Simulation summary

When potassium tantalate (KTaO3) [Pm-3m, no. 221] is calculated with PET-OMAD-S (machine-learned potential), the cell volume per atom is 12.7 A^3/atom. In the lab, it shows a volume of 12.69 Å³/atom (298 K, diffraction).
When Rb2CuBrCl2I [Amm2, no. 38] is calculated with HSE06 (remark: not the ground state), the cell volume per atom is 37.7 A^3/atom.
We ran PET-OMat-S (machine-learned potential) on Co2Pt5Pd3Si5 [R3m] and found that its cell volume per atom is 15.7 A^3/atom.
When Sn2S3Se [P1] is calculated with HSE06+D3, the cell volume per atom is 24.6 A^3/atom.
We ran rVV10 on C22H12S4 [P-1, no. 2] (under an applied pressure of 2 GPa) (remark: doubtful: the cell isn't fully relaxed) and found that its cell volume per atom is 9.8 A^3/atom. Experiment gives C22H12S4 (P-1) at ambient pressure a volume of 10.92 Å³/atom (93 K, diffraction).
When IrRh2CoAl4 [R-3m, no. 166] is calculated with GGA-PBEsol, the cell volume per atom is 12.8 A^3/atom.
We ran r²SCAN on ordered Sn0.25Ge0.75Se0.75Te0.25 [Amm2, no. 38] (biaxial ε∥ = +2%, (100) plane) and found that its cell volume per atom is 26.0 A^3/atom.
We ran PET-OMat-S (machine-learned potential) on Bi2Al3P3S3 [Pmm2] and found that its cell volume per atom is 26.3 A^3/atom.
When Co3Pt2Fe3 [R-3m, no. 166] is calculated with GGA-PBEsol, the cell volume per atom is 12.3 A^3/atom.
We ran WC on lead metastannate (PbSnO3) [R-3, no. 148] (remark: doubtful: it relaxed to a cell whose proportions differ from the given one's by over 8%) and found that its cell volume per atom is 15.7 A^3/atom. As measured, PbSnO3 (Fd-3m) has a volume of 15.39 Å³/atom (diffraction).
When Ca4N2HCl [R-3m, no. 166] is calculated with r²SCAN, the cell volume per atom is 17.5 A^3/atom.
We ran PET-OMat-S (machine-learned potential) on Nb2TiN3 [Immm] (-1.5% biaxial strain in the (100) plane) and found that its cell volume per atom is 10.4 A^3/atom.
We ran AM05 on La2GaTe [Cmcm, no. 63] and found that its cell volume per atom is 30.5 A^3/atom.
When lead metasilicate (PbSiO3) [Pm-3m, no. 221] is calculated with SevenNet-l3i5+D3(BJ) (machine-learned potential), the cell volume per atom is 10.3 A^3/atom. Measurements on PbSiO3 (P2/c) find a volume of 14.93 Å³/atom (diffraction).
When AlBN2 [R3m] is calculated with SCAN, the cell volume per atom is 8.2 A^3/atom.
We ran rVV10 on Ag2MnGeS4 [I-4, no. 82] (parallel spin alignment) and found that its cell volume per atom is 22.6 A^3/atom.
We ran HSE06 on Co7Ga [I4/mmm, no. 139] (remark: doubtful) and found that its cell volume per atom is 11.7 A^3/atom.
When Cu3Sn [P6_3/mmc, no. 194] (biaxial ε∥ = -2.4%, (11-20) plane) is calculated with GGA-PBEsol, the cell volume per atom is 13.7 A^3/atom. When unstrained Cu3Sn (Cmcm) is measured, the volume is 14.29 Å³/atom (293 K, diffraction).
We ran GGA-PBEsol on Ag2AuAl [P4/mmm] and found that its cell volume per atom is 16.3 A^3/atom.
When Co6BGa2 [P-62m, no. 189] is calculated with PET-OMat-S (machine-learned potential), the cell volume per atom is 11.0 A^3/atom.
We ran GGA-PBEsol on MgLa2CoCu [P4/mmm, no. 123] and found that its cell volume per atom is 25.1 A^3/atom.
When Au12Sn3Sb [Fmm2, no. 42] is calculated with r²SCAN, the cell volume per atom is 19.3 A^3/atom.
We ran r²SCAN on Tl2BaCd2Se4 [C2/m] and found that its cell volume per atom is 32.4 A^3/atom.
We ran GGA-PBEsol on lithium cyanamide (Li2CN2) [I4/mmm, no. 139] and found that its cell volume per atom is 11.6 A^3/atom. In the lab, it shows a volume of 11.78 Å³/atom (diffraction).